Formula & Symmetry & Case & Functional & Volume [Å³/atom] & observed \\
\hline
NiCoLaAs$_2$ & I$\bar{4}$m2, No. 119 & -3% [001] uniaxial strain & DFT-PBEsol & 16 & - \\
RuV$_3$ & Immm, No. 71 & - & DFT-PBEsol & 13 & - \\
MgCd$_2$S$_2$Te & Imm2, No. 44 & - & DFT-PBEsol & 27 & - \\
φ-In$_2$Ag & I4/mcm, No. 140 & - & PET-MAD-S 1.6 (machine-learned potential) & 23 & volume 22.17 Å³/atom (diffraction) \\
Al$_3$Ru$_2$ & I4/mmm, No. 139 & biaxially strained by -1.5% in the (110) plane & PET-MAD-S 1.6 (machine-learned potential) & 13 & - \\
kesterite SnCu$_2$MgSe$_4$ & - & - & PBEsol+D3 & 23 & - \\
HgK$_2$Te$_2$ & I4/mmm, No. 139 & - & DFT-HSE06 & 47 & - \\
Pt$_2$Ta & I4/mmm, No. 139 & - & GAM & 16 & Pt2Ta (Cmcm): volume 15.90 Å³/atom (diffraction) \\
YLi$_2$RbCl$_6$ & R$\bar{3}$, No. 148 & pressure: 2 GPa & MACE-MPA-0+D3(BJ) (machine-learned potential) & 26 & - \\
PtPdRu$_2$O$_8$ & Immm, No. 71 & - & MS0 & 11 & - \\
Ga$_3$AuBa & I4mm, No. 107 & - & DFT-r2SCAN & 23 & - \\
ZnCa$_3$N$_2$O & P4/mmm, No. 123 & - & DFT (LDA) & 15 & - \\
RhCu2Al & P4/mmm & - & DFT-r2SCAN & 13 & - \\
ZrScN & P$\bar{6}$m2, No. 187 & biaxially strained by +1.5% in the (11$\bar{2}$0) plane & DFT-HSE06 & 16 & - \\
PbSnGe$_2$CSi$_3$ & Pm, No. 6 & - & SOGGA & 21 & - \\
zinc-blende InSb & F-43m & - & DFT (LDA) & 33 & volume 33.85 Å³/atom (diffraction) \\
AlGa$_2$La$_2$As$_5$ & I$\bar{4}$m2, No. 119 & - & DFT-PBEsol & 28 & - \\
Rh$_3$Sb & P6$_3$/mmc, No. 194 & - & DFT-r2SCAN & 15 & - \\
Sc$_2$S & P4/nmm, No. 129 & - & DFT-r2SCAN & 21 & - \\
V$_3$TiC$_2$ & P3m1, No. 156 & - & mBEEF & 11 & - \\
BaGa & Imma & - & N12 & 30 & - \\
TaCa$_2$O$_4$ & I4/mmm, No. 139 & pressure: 2 GPa & HSE12 & 13 & - \\
MoP2 & Cmc21 & - & DFT-PBEsol & 14 & - \\
CaIrSn & P4/nmm & +3% biaxial strain in the (001) plane & DFT-r2SCAN & 24 & - \\